Computed values

Sn2TeS2Se (#8), 2D slab, 2 layers by r2SCAN+rVV10 (remark: doubtful) → IP 5.72 eV
In5PAs4(100) slab (#119), 8.7 Å film by r2SCAN meta-GGA → IP 5.20 eV
MgHg2Te3(100) slab (#119), 4.6 Å film by r2SCAN meta-GGA → IP 5.49 eV
cubic zinc(II) selenide(110) slab, 10.0 Å film by TPSS → IP 5.70 eV [lab value: ionisation energy 6.82 eV ((110) face)]
In2GaAs3 (P3m1), (11-20) surface, 4.2 Å film by PBE+D3 → IP 5.09 eV
MgHgZnTe3(11-20) slab (#156), 4.5 Å film by DFT (PBEsol) → IP 5.41 eV
GaAl4As3Sb2 (R3m), (11-20) surface, 8.3 Å film by rSCAN → IP 5.33 eV
GaBAs2(11-20) slab (#160), 7.4 Å film by RPBE → IP 4.90 eV
SrAgSeF(100) slab (#129), 10.5 Å film by DFT (PBEsol) → IP 3.84 eV
GeSiO4 (Pmn21), (100) surface, 4.2 Å film by DFT (PBEsol) → IP 7.28 eV
antimony tritelluride (#166), 2D slab, 2 layers by HSE06 hybrid DFT → IP 4.82 eV
indium orthotantalate, thin film exposing the (001) face, about 8 Å thick, with Se for the outermost O by DFT (PBEsol) → IP 5.86 eV
InAlN2 (P3m1), (11-20) surface, 9.9 Å film by PBE+D3(BJ) → IP 5.28 eV
rutile (titania), (100)-oriented surface, 9.2 Å film by HSE03 → IP 8.70 eV [lab value: TiO2 (P42/mnm): ionisation energy 7.57 eV (single crystal, (001) face, UPS work function plus XPS valence-band edge)]
AlBN2(11-20) slab (#156), 7.1 Å film by DFT (PBEsol) → IP 5.00 eV
alpha-PbO2-type germanium oxide(010) slab (#60), 13.5 Å film by PBE0@PBE → IP 9.51 eV